DFT results

With PBE+U, we obtain for Zn2CrMnF10 (P21/c) a net magnetic moment of 0.5 μB/atom. With r²SCAN+rVV10, we obtain for hexagonal Mn2BiCl (P-6m2) a net magnetic moment of 0.0 μB/atom. Calculations on monoclinic AgNiZr2F11 (C2/m) with r2SCAN yield a net magnetic moment of 0.1 μB/atom. With PBE, we obtain for hexagonal VSeS (P-6m2) (keeping the MoSeS lattice) a net magnetic moment of 0.3 μB/atom. Calculations on Mo3VS5Se3 (P3m1) with optB86b-vdW yield a net magnetic moment of 0.1 μB/atom. With r2SCAN, we obtain for monoclinic BaYNiF7 (C2/c) a net magnetic moment of 0.2 μB/atom. With r²SCAN+rVV10, we obtain for tetragonal Sr2ZrRuO6 (I4/m) a net magnetic moment of 0.2 μB/atom. With AM05, we obtain for rhombohedral BiRuSc2O6 (R3) (keeping the BiRuFe2O6 lattice) a net magnetic moment of 0.1 μB/atom. With WC, we obtain for tetragonal NbTaCo2 (P4/mmm) a net magnetic moment of 0.8 μB/atom. With r2SCAN, we obtain for monoclinic TiPtTe4 (P2/m) a net magnetic moment of 0.0 μB/atom. Calculations on VSnS4 (P3m1) (+1% biaxial strain in the (0001) plane, other dimensions held) with PBE+D3(BJ) yield a net magnetic moment of 0.2 μB/atom. With SCAN, we obtain for Mn6AlBSb (P-6) (spins ferromagnetic) a net magnetic moment of 2.0 μB/atom. Calculations on orthorhombic VTaO4 (Cmmm) with PBE+U yield a net magnetic moment of 0.3 μB/atom. Calculations on cubic LiSrTiH6 (F-43m) with WC yield a net magnetic moment of 0.1 μB/atom. Calculations on Ruddlesden–Popper Sr3Co2O5Cl2 (+2% biaxial strain parallel to (001)) with PBEsol (remark: doubtful) yield a net magnetic moment of 0.3 μB/atom. With r2SCAN, we obtain for Ti2CrPt (Fm-3m) (on the lattice of Ti2MoPt) a net magnetic moment of 0.0 μB/atom. When CrSBr (orthorhombic layered van der Waals, Pmmn) is measured, the saturation moment per atom is 0.9167 μB (single crystal, in a saturating field, magnetization). With rev-vdW-DF2, we obtain for orthorhombic CrSBr (Pmmn) (ferromagnetic) a net magnetic moment of 1.0 μB/atom. With r2SCAN, we obtain for rhombohedral CrAl3O6 (R3) a net magnetic moment of 0.3 μB/atom. With PBEsol, we obtain for cubic K2AuMnF6 (Fm-3m) a net magnetic moment of 0.4 μB/atom. Calculations on monoclinic TiCu3O4 (P2/m) (at a pressure of 4.5 GPa) with HSE06 yield a net magnetic moment of 0.1 μB/atom. With PBEsol0, we obtain for monoclinic Ce2TaPO8 (Cm) a net magnetic moment of 0.2 μB/atom. With optB88-vdW, we obtain for orthorhombic PdPt2Ni (Pmmm) (keeping the CoPt2Ni lattice) a net magnetic moment of 0.2 μB/atom. Calculations on orthorhombic CrNO4 (Cmcm) with PBEsol yield a net magnetic moment of 0.2 μB/atom. Calculations on trigonal CrNiSe2 (P-3m1) (at a pressure of 7.5 GPa) with AM05 yield a net magnetic moment of 0.6 μB/atom. Calculations on monoclinic VSi5C5Sn (Cm) with PBE yield a net magnetic moment of 0.0 μB/atom. With PBE, we obtain for CaMnSe3 (I4/m) (remark: not the ground state; doubtful: the cell's symmetry or starting geometry may have kept it from a lower structure) a net magnetic moment of 0.0 μB/atom. Calculations on monoclinic Fe2PtPdNi8 (P2/m) with PBEsol yield a net magnetic moment of 1.0 μB/atom. Calculations on orthorhombic MnIrSi (Pnma) (keeping the MnCoSi lattice) with PBE yield a net magnetic moment of 0.8 μB/atom. With rev-vdW-DF2, we obtain for monoclinic MnPS3 (C2/m) (+0.8% biaxial strain parallel to (001)) a net magnetic moment of 0.0 μB/atom. With TPSS, we obtain for cubic La2RuMnO6 (Fm-3m) a net magnetic moment of 0.4 μB/atom. With r2SCAN, we obtain for monoclinic Ag2VCrO4 (P2/c) a net magnetic moment of 0.0 μB/atom. Calculations on cubic Cs2TlFeF6 (Fm-3m) (under +2.25% shear between [110] and [001]) with PBE yield a net magnetic moment of 0.5 μB/atom.